DFT results

compound; space group; case; method; remark; result; measured
CoPdCu2N; P4/mmm; -4.5% biaxial strain in the (001) plane; r²SCAN; doubtful; "unit cell dimension c 3.858 Å; ρ 9.446 g/cc; distance from nitrogen to the furthest atom in its first coordination sphere 1.929 Å"; -
MgCN2 (magnesium cyanamide); R-3m, #166; (11-20) plane strained biaxially by +1%; HSE; -; "unit cell dimension c 14.24 Å; ρ 2.421 g/cc; average distance from each atom to its closest neighbor 1.469 Å; shortest Mg nearest-neighbour distance 2.206 Å; distance from magnesium to the furthest atom in its first coordination sphere 2.228 Å; (11-20) out-of-plane strain -0.661 %"; unstrained MgCN2 (R-3m): a = 3.273, c = 14.128 Å (powder X-ray diffraction)
Cr3N2; R-3m, #166; -2.4% uniaxial deformation along [1-100]; r²SCAN; -; "unit cell dimension c 21.57 Å; ρ 7.101 g/cc; average distance from each atom to its closest neighbor 1.954 Å; shortest N nearest-neighbour distance 1.941 Å; distance from nitrogen to the furthest atom in its first coordination sphere 2.020 Å; strain averaged over the two transverse directions 0.541 %"; -
LaCoNiP2; I-4m2; -; r²SCAN; doubtful: two programs disagree under PBEsol; unit cell dimension c 11.13 Å; -
In5As4Sb; R3m, #160; +0.75% uniaxial deformation along [11-20]; r²SCAN; -; "unit cell dimension c 53.67 Å; ρ 5.528 g/cc; average distance from each atom to its closest neighbor 2.661 Å; shortest In nearest-neighbour distance 2.636 Å; distance from indium to the furthest atom in its first coordination sphere 2.832 Å; strain averaged over the two transverse directions -0.229 %"; -
α-tungsten trioxide; P4/nmm, #129; (100) plane strained biaxially by -1.2%; HSE; -; "unit cell dimension c 3.932 Å; ρ 7.041 g/cc; average distance from each atom to its closest neighbor 1.807 Å; shortest W nearest-neighbour distance 1.729 Å; distance from tungsten to the furthest atom in its first coordination sphere 1.885 Å; (100) out-of-plane strain 0.966 %"; "unstrained WO3 (P21/c): density 7.16 g/cm³; unstrained WO3 (tetragonal, P4/nmm): a = 5.25, c = 3.915 Å (above 700 °C)"
TiNiSi4; P4/mmm, #123; (100) plane strained biaxially by +1.6%; r²SCAN; -; "unit cell dimension c 7.015 Å; ρ 4.073 g/cc; average distance from each atom to its closest neighbor 2.408 Å; shortest Ni nearest-neighbour distance 2.354 Å; distance from nickel to the furthest atom in its first coordination sphere 2.368 Å; (100) out-of-plane strain -1.060 %"; -
Ba10CaLa; I4/mmm, #139; (100) plane strained biaxially by -2%; r²SCAN; -; "unit cell dimension c 29.62 Å; ρ 3.710 g/cc; average distance from each atom to its closest neighbor 4.143 Å; shortest La nearest-neighbour distance 4.032 Å; distance from lanthanum to the furthest atom in its first coordination sphere 4.120 Å; (100) out-of-plane strain 0.820 %"; -
Al4Se3SH4; P1, #1; -; r2SCAN+D3(BJ); doubtful; unit cell dimension c 11.12 Å; -
Sc2NbZn; P4/mmm, #123; (100) plane strained biaxially by -1.2%; r²SCAN; -; "unit cell dimension c 7.889 Å; ρ 5.362 g/cc; average distance from each atom to its closest neighbor 2.916 Å; shortest Sc nearest-neighbour distance 2.871 Å; distance from scandium to the furthest atom in its first coordination sphere 3.155 Å; (100) out-of-plane strain 0.893 %"; -
AuInGeO4; I-4; -; GGA-PBEsol; doubtful; unit cell dimension c 6.396 Å; -
Mg2Y3Sc; P4/mmm, #123; +1.5% uniaxial deformation along [100]; r²SCAN; -; "unit cell dimension c 12.08 Å; ρ 3.515 g/cc; average distance from each atom to its closest neighbor 3.323 Å; shortest Y nearest-neighbour distance 3.314 Å; distance from yttrium to the furthest atom in its first coordination sphere 4.125 Å; strain averaged over the two transverse directions -0.570 %"; -
Al2TaC3; P-3m1, #164; (10-10) plane strained biaxially by -2%; GGA-PBEsol; -; "unit cell dimension c 7.346 Å; ρ 7.575 g/cc; average distance from each atom to its closest neighbor 2.130 Å; shortest Al nearest-neighbour distance 2.107 Å; distance from aluminum to the furthest atom in its first coordination sphere 2.203 Å; (10-10) out-of-plane strain 1.321 %"; -
Y6MoO12; R-3, #148; +3% uniaxial deformation along [11-20]; r²SCAN; -; "unit cell dimension c 9.276 Å; ρ 5.267 g/cc; average distance from each atom to its closest neighbor 2.100 Å; shortest O nearest-neighbour distance 1.919 Å; distance from oxygen to the furthest atom in its first coordination sphere 2.299 Å; strain averaged over the two transverse directions -0.898 %"; -
Hf2Co; I4/mcm; -; r²SCAN; -; "unit cell dimension c 5.514 Å; ρ 12.95 g/cc; average distance from each atom to its closest neighbor 2.675 Å; average bond length from Hf to its 4 closest atoms 2.675 Å"; -
SrZn2GaSi; I4mm, #107; +1.6% uniaxial deformation along [100]; r²SCAN; -; "unit cell dimension c 10.63 Å; ρ 5.351 g/cc; average distance from each atom to its closest neighbor 2.673 Å; shortest Ga nearest-neighbour distance 2.482 Å; distance from gallium to the furthest atom in its first coordination sphere 2.598 Å; strain averaged over the two transverse directions -0.322 %"; -
β-PbO2; P42/mnm; +1.5% uniaxial strain along [100]; r²SCAN; -; "unit cell dimension c 3.395 Å; ρ 9.359 g/cc; average distance from each atom to its closest neighbor 2.173 Å; shortest O nearest-neighbour distance 2.173 Å; distance from oxygen to the furthest atom in its first coordination sphere 2.177 Å; strain averaged over the two transverse directions -0.591 %"; "unstrained PbO2 (rutile, P42/mnm): a = 4.946, c = 3.379 Å; unstrained PbO2 (tetragonal, P42/mnm): density 9375 kg/m³ (293 K)"
CoSnF6; R-3, #148; -; GGA-PBEsol; -; "unit cell dimension c 13.77 Å; ρ 4.452 g/cc; average distance from each atom to its closest neighbor 1.992 Å; average bond length from F to its 2 closest atoms 2.001 Å"; a = 5.211, c = 13.933 Å
Ti2GeSSe5; P3m1, #156; -; r2SCAN+rVV10; doubtful: two programs disagree under rVV10; unit cell dimension c 18.19 Å; -
Ga2Al2BAs5; R3m, #160; (10-10) plane strained biaxially by +1%; r²SCAN; -; "unit cell dimension c 48.44 Å; ρ 4.502 g/cc; average distance from each atom to its closest neighbor 2.340 Å; shortest As nearest-neighbour distance 2.075 Å; distance from arsenic to the furthest atom in its first coordination sphere 2.489 Å; (10-10) out-of-plane strain -0.594 %"; -
CaFe2Si2; I4/mmm, #139; -2% uniaxial deformation along [100]; r²SCAN; -; "unit cell dimension c 10.55 Å; ρ 4.452 g/cc; average distance from each atom to its closest neighbor 2.479 Å; shortest Fe nearest-neighbour distance 2.352 Å; distance from iron to the furthest atom in its first coordination sphere 2.383 Å; strain averaged over the two transverse directions 0.725 %"; unstrained CaFe2Si2 (I4/mmm): c = 10.185 Å (powder X-ray diffraction)
hexagonal lithium peroxide; -; (10-10) plane strained biaxially by +0.8%; r²SCAN; -; "unit cell dimension c 7.641 Å; ρ 2.379 g/cc; average distance from each atom to its closest neighbor 1.785 Å; shortest Li nearest-neighbour distance 1.950 Å; distance from lithium to the furthest atom in its first coordination sphere 2.136 Å; (10-10) out-of-plane strain -0.390 %"; "unstrained LiO (P63/mmc): density 2.297 g/cm³; unstrained LiO (P63/mmc): a = 3.183, c = 7.726 Å (diffraction)"
InCu3O2; R-3m, #166; under an applied pressure of 10 GPa; GGA-PBEsol; doubtful; "unit cell dimension c 9.624 Å; shortest O nearest-neighbour distance 1.821 Å; distance from oxygen to the furthest atom in its first coordination sphere 1.821 Å"; -
FeO2 (iron dioxide); P42nm, #102; +0.8% uniaxial deformation along [100]; GGA-PBEsol; -; "unit cell dimension c 2.816 Å; ρ 5.619 g/cc; average distance from each atom to its closest neighbor 1.829 Å; shortest O nearest-neighbour distance 1.829 Å; distance from oxygen to the furthest atom in its first coordination sphere 1.861 Å; strain averaged over the two transverse directions -0.351 %"; -